r2SCAN meta-GGA run on Ti3Mo5 (Pbam, orthorhombic) finished: energy of formation = -0.03 eV per atom
DFT (PBEsol) run on weberite-type Gd3NbO7 (C2221, orthorhombic), at 10 GPa finished: largest spin moment on one atom = 6.771 μB
r2SCAN meta-GGA run on Ti5WMn4 (P4/mmm), at 8 GPa finished: volume = 13.1 Å³ per atom
DFT (PBEsol) run on CuBi2S3F (P21/m, monoclinic) finished: reflectance at 589 nm = 47.77 %, refractive index at 589 nm = 4.109, extinction coefficient at 589 nm = 2.317, refractive index at 193 nm = 1.370, extinction coefficient at 193 nm = 1.970
WC run on LiCaLuF6 (P3, trigonal) (remark: doubtful) finished: hole mass (harmonic mean over directions) = 7.725 m_e
LAK run on Ba3Tl2O6 (I4/mmm, tetragonal) finished: energy of formation = -1.97 eV per atom
BEEF-vdW run on BeNa2SiTeSe3 (P1, triclinic) (remark: doubtful: it includes the strain energy of another functional's geometry) finished: energy of formation = -0.72 eV per atom
LAK run on LiCa2AgCl6 (R3, rhombohedral), at 0.5 GPa finished: onset of strong absorption (10 per μm) = 5.847 eV, reflectance at 589 nm = 7.747 %, refractive index at 589 nm = 1.771, extinction coefficient at 589 nm = 0.000, refractive index at 193 nm = 2.136, extinction coefficient at 193 nm = 0.315
r2SCAN meta-GGA run on ordered In3P0.5Sb1.5Bi (Cm, monoclinic) finished: density = 6.020 g/cm³, mean distance to the nearest neighbour = 2.761 Å, lattice constant a = 23.96 Å, lattice constant b = 4.604 Å, lattice constant c = 7.970 Å, β of the conventional cell = 109.4 °
HSEsol run on Hf5Mn4Cu (P4/mmm, tetragonal), +2.4% uniaxial strain along [110] finished: net moment = 0.48 μB per atom
PBEsol+SOC run on hexagonal cesium vanadium trichloride finished: largest spin moment on one atom = 2.595 μB, largest orbital moment on one atom, in size = 0.035 μB [measured: ordered moment = 1.97 μB (for V, extrapolated to 0 K, by neutron scattering)]
DFT-LDA run on nickel oxide (NiO) (Fm-3m, cubic) (remark: doubtful) finished: density of states within about 0.4 eV of the Fermi level = 1.037 states/eV per atom, largest spin moment on one atom = 0.221 μB [measured: ordered moment = 2 μB (for Ni, bulk)]